{"formula": "Pt2GeSi", "sg": "Pmn2_1, #31", "xc": "PBE", "average volume per atom [A^3/atom]": 16}
{"formula": "AuLiMg2", "sg": "P-3m1, #164", "case": "3 + 3 superlattice", "xc": "PBEsol", "average volume per atom [A^3/atom]": 18}
{"formula": "Ti2ZrHfSi2Ge2", "sg": "Pm, #6", "case": "2 + 2 superlattice", "xc": "PET-OMAD-S (machine-learned potential)", "average volume per atom [A^3/atom]": 16}
{"formula": "WSTe", "sg": "P6_3mc, #186", "xc": "PET-MAD-S 1.6+D3(BJ) (machine-learned potential)", "average volume per atom [A^3/atom]": 21}
{"formula": "Janus SnSSe", "xc": "r²SCAN+D3(BJ)", "average volume per atom [A^3/atom]": 25}
{"formula": "AgCuIn2Se2S2", "sg": "C2", "case": "1 + 1 superlattice", "xc": "PET-OMat-S (machine-learned potential)", "average volume per atom [A^3/atom]": 25}
{"formula": "Mg2CaSb2", "sg": "P-3m1, #164", "lab value": "volume 28.51 Å³/atom (diffraction)", "xc": "PBE", "average volume per atom [A^3/atom]": 29}
{"formula": "PbSnGeSi", "sg": "Pmm2, #25", "case": "1 + 1 superlattice", "xc": "PBEsol", "average volume per atom [A^3/atom]": 29}
{"formula": "Ti2Pt2SiGe", "sg": "P-4m2", "case": "2 + 2 superlattice", "xc": "PET-OMAD-S+D3(BJ) (machine-learned potential)", "average volume per atom [A^3/atom]": 16}
{"formula": "Pd2GeSi", "sg": "Pmc21", "xc": "PET-MAD-S 1.6 (machine-learned potential)", "average volume per atom [A^3/atom]": 15}
{"formula": "AlIn2BN4", "sg": "P3m1, #156", "case": "2 + 2 superlattice", "xc": "PW91", "average volume per atom [A^3/atom]": 12}
{"formula": "Zn3Hg2CdSe3S3", "sg": "Cm, #8", "case": "2 + 2 superlattice", "xc": "MACE-MPA-0 (machine-learned potential)", "average volume per atom [A^3/atom]": 25}
{"formula": "La4SbBi3", "sg": "Pm-3m, #221", "xc": "PBE", "average volume per atom [A^3/atom]": 36}
{"formula": "ZrHfC2", "sg": "C2/m, #12", "xc": "PBEsol", "average volume per atom [A^3/atom]": 12}
{"formula": "Mg4SiGe", "sg": "P4/mmm", "case": "1 + 1 superlattice", "xc": "PBE", "average volume per atom [A^3/atom]": 22}
{"formula": "Nb4AsP3", "sg": "Cm, #8", "xc": "MACE-MPA-0 (machine-learned potential)", "average volume per atom [A^3/atom]": 16}
{"formula": "Ni6MoSn", "sg": "P2_1/m, #11", "case": "2 + 2 superlattice", "xc": "PET-OMat-S (machine-learned potential)", "average volume per atom [A^3/atom]": 12}
{"formula": "YLaCF", "sg": "R-3m, #166", "case": "4 + 4 superlattice", "xc": "PET-MAD-S 1.6 (machine-learned potential)", "average volume per atom [A^3/atom]": 18}
{"formula": "Ni4Si3Ge", "sg": "Pm, #6", "xc": "GFN1-xTB (tight binding)", "remark": "doubtful: it relaxed to a cell whose proportions differ from the given one's by over 8%", "average volume per atom [A^3/atom]": 14}
{"formula": "GaAlIn2P4", "sg": "Pc, #7", "case": "2 + 2 superlattice", "xc": "PBE", "average volume per atom [A^3/atom]": 24}
{"formula": "Zn2Mg2SSeTe2", "sg": "P4mm, #99", "case": "1 + 1 superlattice", "xc": "MACE-MPA-0 (machine-learned potential)", "average volume per atom [A^3/atom]": 23}
{"formula": "Ti3AlC", "sg": "Pm-3m", "xc": "PBEsol", "average volume per atom [A^3/atom]": 14}
{"formula": "GeSiO4", "sg": "P2_1, #4", "xc": "PBEsol", "average volume per atom [A^3/atom]": 15}
{"formula": "MnCoNi", "sg": "I4mm", "xc": "MEAM (force field)", "average volume per atom [A^3/atom]": 11}
{"formula": "BAlSbAs", "sg": "Pc", "case": "2 + 2 superlattice", "xc": "LDA", "average volume per atom [A^3/atom]": 20}
{"formula": "Al2Co4WTi", "sg": "P4/mmm, #123", "case": "1 + 1 superlattice", "xc": "PBE", "average volume per atom [A^3/atom]": 13}
{"formula": "GaBP2O8", "sg": "P-4, #81", "case": "1 + 1 superlattice", "xc": "SevenNet-0+D3(BJ) (machine-learned potential)", "average volume per atom [A^3/atom]": 12}
{"formula": "CoZnOTe", "sg": "P3m1", "xc": "SevenNet-l3i5 (machine-learned potential)", "average volume per atom [A^3/atom]": 18}
{"formula": "Pt2NiPdGe4", "sg": "Pm", "case": "1 + 1 superlattice", "xc": "LDA", "average volume per atom [A^3/atom]": 15}
{"formula": "Cu2Ni2PtCo", "sg": "P3m1, #156", "case": "2 + 2 superlattice", "xc": "PET-OMat-S (machine-learned potential)", "average volume per atom [A^3/atom]": 12}
{"formula": "PtCo", "sg": "P4/mmm, #123", "case": "3 + 3 superlattice", "xc": "EAM (force field)", "remark": "doubtful: it relaxed to a cell whose proportions differ from the given one's by over 8%", "average volume per atom [A^3/atom]": 13}
{"formula": "SnCsBrCl2 perovskite", "sg": "P4/mmm, #123", "xc": "PET-OMAD-S (machine-learned potential)", "average volume per atom [A^3/atom]": 35}